Crystal & Symmetry & Case & Theory & Mean atomic volume [Å³/atom] & expt. \\
\hline
Ba8LaYO10 & P4 & - & DFT (r2SCAN) & 19.9 & - \\
cubic NiPt3Si8 & Pm-3m & - & AM05 & 15.1 & - \\
cubic magnesium hexafluorostannate (MgSnF6) & Fm-3m & - & PET-MAD-S 1.6 (machine-learned potential) & 15.3 & - \\
rhombohedral Ga7As6Sb & R3m & - & DFT-PBEsol & 23.5 & - \\
orthorhombic Y2FeNiGe4 & Amm2 & - & DFT (r2SCAN) & 17.7 & - \\
trigonal Rb2SnPbAsBi & P3m1 & ordering with P3m1 symmetry, 0% of pairs unlike & PET-OMat-S (machine-learned potential) & 39.7 & - \\
monoclinic HfVSi4C6 & Cm & - & DFT (r2SCAN) & 11.5 & - \\
hexagonal Na2SeS & P6_3mc & - & hybrid DFT (HSE06) & 23.8 & - \\
BaAlAsPO8 & P3m1 & - & DFT-PBEsol & 14.1 & - \\
O'3-sodium nickel dioxide & - & -0.75% equibiaxial strain in (001) & DFT-PBEsol & 9.7 & unstrained NaNiO2 (C2/m): volume = 9.98 Å³/atom (diffraction) \\
rhombohedral Ga2B2P3Sb & R3m & +1.5% equibiaxial strain in (0001) & DFT-PBEsol & 17.8 & - \\
trigonal PdAg2CuIn2 & P3m1 & - & SevenNet-0 (machine-learned potential) & 17.9 & - \\
tetragonal MgAg2ZrSe4 & I-4 & - & hybrid DFT (HSE06) & 27.7 & - \\
CoAu2Ga2 & P3m1 & - & DFT-PBEsol & 16.2 & - \\
trigonal CsK2F3 & P-3m1 & - & vdW-DF-cx & 21.5 & - \\
monoclinic ZrTiN2 & C2 & - & PET-MAD-S 1.6 (machine-learned potential) & 10.9 & - \\